First-principles data

When Au<sub>5</sub>Sn intermetallic (space group R32) (under biaxial strain of +1.5% in the (0001) plane, other dimensions fixed) is calculated with PBEsol, the calculated energy band gap is 0.00 eV. As measured, unstrained Au5Sn (R32) has a band gap of 0 eV (a metal, no gap). When CoCuSi<sub>2</sub>As<sub>2</sub> (space group R3m) is calculated with SevenNet-l3i5 (machine-learned potential), the arithmetic mean of the Voigt and Reuss shear moduli is 23.50 GPa, the Young's modulus E in the Hill approximation is 66.58 GPa, the elastic tensor component C<sub>11</sub> is 197.4 GPa, the elastic tensor component C<sub>12</sub> is 125.8 GPa, the elastic tensor component C<sub>13</sub> is 108.2 GPa and the elastic tensor component C<sub>33</sub> is 146.1 GPa. When Li<sub>2</sub>SnTeO<sub>6</sub> (space group R3) is calculated with HSE06, the calculated energy band gap is 3.62 eV. As measured, Li2SnTeO6 (Pnn2) has a band gap of 4.0 eV. We ran PET-OMat-S (machine-learned potential) on Li2Cu2SnS4 (space group I-42m) and found that its volume is 20.0 Å3/atom. When the nickel cobalt silicide NiCoSi<sub>4</sub> (space group R-3m) (1.5 GPa) is calculated with r2SCAN, the volume is 12.5 Å3/atom. We ran LDA on CoPt3Si4 (space group Pm) (+3% shear strain between [010] and [001]) and found that its calculated energy band gap is 0.00 eV. When ordered Ga<sub>0.4</sub>Al<sub>0.6</sub>Sb<sub>0.4</sub>As<sub>0.6</sub> (space group Cm) is calculated with HSE06@PBE, the calculated direct gap E<sub>g</sub>,dir is 1.078 eV. When the titanium niobium oxide TiNbO<sub>4</sub> (space group I-4m2) ((001) in-plane biaxial strain of +1.2%) is calculated with vdW-DF, the D(E) averaged from about 0.2 eV below to about 0.2 eV above E<sub>F</sub> is 0.578 states/eV per atom, the electron spin polarization in an energy window around E<sub>F</sub> is 71.16 %, the largest local magnetic moment (spin contribution) is 0.462 μB, the strain energy E<sub>s</sub> is 2.897 meV/atom and the average in-plane stress (σ<sub>xx</sub> + σ<sub>yy</sub>)/2 (tensile > 0) is 3.053 GPa. When GeSn<sub>2</sub>N<sub>4</sub> (space group P2<sub>1</sub>/m) ((001) in-plane biaxial strain of +1%) is calculated with PBE, the m<sub>e</sub>* is 0.10 m_e. We ran PBE+D3(BJ) on rhenium ditelluride (space group Pnma) and found that its volume is 24.2 Å3/atom. When CuRu intermetallic (space group Pm-3m) (constrained to the TiRu lattice) is calculated with AM05, the calculated energy band gap is 0.00 eV. When CoTi intermetallic (space group Pm-3m) is calculated with PBE, the D(E) averaged from about 0.2 eV below to about 0.2 eV above E<sub>F</sub> is 1.412 states/eV per atom, the average electron speed at the Fermi level is 3.131 10⁵ m/s, the arithmetic mean of the Voigt and Reuss shear moduli is 66.72 GPa, the Young's modulus E in the Hill approximation is 176.8 GPa, the elastic tensor component C<sub>11</sub> is 258.2 GPa and the elastic tensor component C<sub>12</sub> is 122.8 GPa. When it is measured, the shear modulus is 54 GPa, the Young's modulus is 143 GPa, the C11 is 203 GPa (rectangular parallelepiped resonance) and the C12 is 129 GPa (rectangular parallelepiped resonance).